{"compound": "V2Ni3O8", "space_group": "Cmce, No. 64", "method": "RPBE", "spin magnetic moment μS on the nickel atom [μ_B]": 1.52, "expt.": "ordered moment = 2.28 μB (single crystal, for Ni, 0.1 K, single-crystal neutron diffraction)"}
{"compound": "rhombohedral Ni3S2", "method": "r2SCAN", "spin magnetic moment μS on the nickel atom [μ_B]": 0.00}